At the HSE06 level, N substituting for O (next to 2 Sc) in La3ScO6 (Amm2) (sublattice concentration 1/18) shows a calculated largest gap near EF of 2.290 eV, a calculated highest occupied to lowest unoccupied eigenvalue gap of 2.290 eV, a net spin magnetic moment per cell of 1 Bohr magnetons and a highest spin magnetic moment among all atomic sites of 0.705 Bohr magnetons.

At the PBEsol level, Fe substituting for Zn (site 5 of 5) in CdZn5S2Se4 (P1) (sublattice concentration 1/10) (remark: doubtful) shows a calculated largest gap near EF of 0.494 eV.

At the HSE06 level, Na substituting for In in zinc-blende InAs (F-43m) (1 in 16) shows a calculated largest gap near EF of 0.375 eV and a calculated highest occupied to lowest unoccupied eigenvalue gap of 0.000 eV. In experiments on undoped InAs (sphalerite, F-43m), the band gap is 0.36 eV (at Γ).

According to B1WC, S substituting for O (site 3 of 5) in BaTiO3 (C2221) (sublattice concentration 1/18) has a calculated largest gap near EF of 2.298 eV and a calculated highest occupied to lowest unoccupied eigenvalue gap of 2.298 eV. When undoped BaTiO3 (tetragonal, P4mm) is measured, the band gap is 3.3 eV.

According to B3PW91, Ge substituting for As in Sr3As2 (P-3m1) (sublattice concentration 1/12) (remark: doubtful) has a calculated largest gap near EF of 0.730 eV and a calculated highest occupied to lowest unoccupied eigenvalue gap of 0.730 eV.

According to EV93, a neutral Ta vacancy (site 1 of 2) in LaAlTa2O8 (Cm) (24-atom host supercell) (remark: doubtful: the moment doesn't fit the electron count, so bands are partly filled on this k-mesh) has a calculated largest gap near EF of 2.827 eV and a calculated highest occupied to lowest unoccupied eigenvalue gap of 0.000 eV.

At the PBE0 level, a neutral Ga vacancy (site 2 of 3) in InGa3Te3S (P3m1) (32-atom host supercell) shows a calculated largest gap near EF of 0.801 eV and a calculated highest occupied to lowest unoccupied eigenvalue gap of 0.000 eV.

At the r²SCAN level, Fe substituting for Mn in cubic perovskite TlMnCl3 (Pm-3m) (sublattice concentration 1/6) shows a calculated largest gap near EF of 1.323 eV and a calculated highest occupied to lowest unoccupied eigenvalue gap of 1.169 eV.

According to WC, Ga2Al11GeB2N16 (Fmm2) has a calculated largest gap near EF of 2.390 eV and a calculated highest occupied to lowest unoccupied eigenvalue gap of 0.000 eV.

At the HSE06 level, Sn2SSe (R3m) shows a calculated largest gap near EF of 0.215 eV and a calculated highest occupied to lowest unoccupied eigenvalue gap of 0.215 eV.

At the r²SCAN level, Cu substituting for Zn in Sr3ZnPtO6 (R-3c) (sublattice concentration 1/4) shows a calculated largest gap near EF of 1.535 eV and a calculated highest occupied to lowest unoccupied eigenvalue gap of 1.307 eV.

According to TASK, Ir substituting for Ag in Ag2CO3 (P21/m) (1 in 12) has a calculated largest gap near EF of 0.775 eV and a calculated highest occupied to lowest unoccupied eigenvalue gap of 0.775 eV. In experiments on undoped Ag2CO3 (monoclinic, P21/m), the band gap is 2.5 eV.

According to HSE06, S substituting for O (3-fold site) in SrTi2Nb2O6 (Cmmm) (sublattice concentration 1/18) has a calculated largest gap near EF of 0.241 eV and a calculated highest occupied to lowest unoccupied eigenvalue gap of 0.241 eV.

According to HSE06, Cd substituting for Ga (site 4 of 4) in InGa4Al3Sb8 (R3m) (1 in 16) (remark: doubtful) has a calculated largest gap near EF of 0.710 eV.

According to HISS, Al4ZrTiO10 (Amm2) has a calculated largest gap near EF of 5.817 eV and a calculated highest occupied to lowest unoccupied eigenvalue gap of 5.817 eV.

At the HSE06 level, ZrSSe (Pnma) shows a calculated largest gap near EF of 1.529 eV and a calculated highest occupied to lowest unoccupied eigenvalue gap of 1.529 eV. Experiment gives ZrSSe (alloy, P-3m1) a band gap of 1.32 eV (optical absorption).

At the HSE06 level, Sb substituting for Zn in Sr2ZnTeO6 (C2/m) (sublattice concentration 1/4) shows a calculated largest gap near EF of 1.339 eV and a calculated highest occupied to lowest unoccupied eigenvalue gap of 0.000 eV. As measured, undoped Sr2ZnTeO6 (C2/m) has a band gap of 4.14 eV (powder, 298 K, diffuse reflectance).

At the PBE0 level, B substituting for Li in Li2O (Fm-3m) (1 in 32) shows a calculated largest gap near EF of 5.763 eV and a calculated highest occupied to lowest unoccupied eigenvalue gap of 5.763 eV. Experiment gives undoped Li2O (Fm-3m) an optical gap of 6.6 eV (optical absorption).

According to HSE06, a neutral O vacancy (site 3 of 4) in LiInW2O8 (C2/c) (48-atom host supercell) has a calculated largest gap near EF of 2.711 eV and a calculated highest occupied to lowest unoccupied eigenvalue gap of 2.711 eV.

At the HSE06 level, As substituting for P in skutterudite IrP3 (sublattice concentration 1/24) shows a calculated largest gap near EF of 0.652 eV and a calculated highest occupied to lowest unoccupied eigenvalue gap of 0.652 eV.

According to PBEsol, a neutral In-on-Ga antisite defect (site 4 of 4) in InGa7P8 (Amm2) (32-atom host supercell) has a calculated largest gap near EF of 1.278 eV and a calculated highest occupied to lowest unoccupied eigenvalue gap of 1.278 eV.

At the HSE06 level, Rh substituting for Mo in scheelite-type SrMoO4 (I41/a) (25% Rh substitution) shows a calculated largest gap near EF of 1.692 eV, a calculated highest occupied to lowest unoccupied eigenvalue gap of 1.692 eV, a net spin magnetic moment per cell of 1 Bohr magnetons and a highest spin magnetic moment among all atomic sites of 0.400 Bohr magnetons.

According to HSE06, AgAlSiO4 (I-4) has a calculated largest gap near EF of 4.061 eV and a calculated highest occupied to lowest unoccupied eigenvalue gap of 4.061 eV.

At the LDA level, anatase TiO2 (I41/amd) (under -1% of biaxial strain in the (001) plane) shows a calculated largest gap near EF of 2.178 eV and a calculated highest occupied to lowest unoccupied eigenvalue gap of 2.178 eV. As measured, unstrained TiO2 (anatase, I41/amd) has a band gap of 3.2 eV.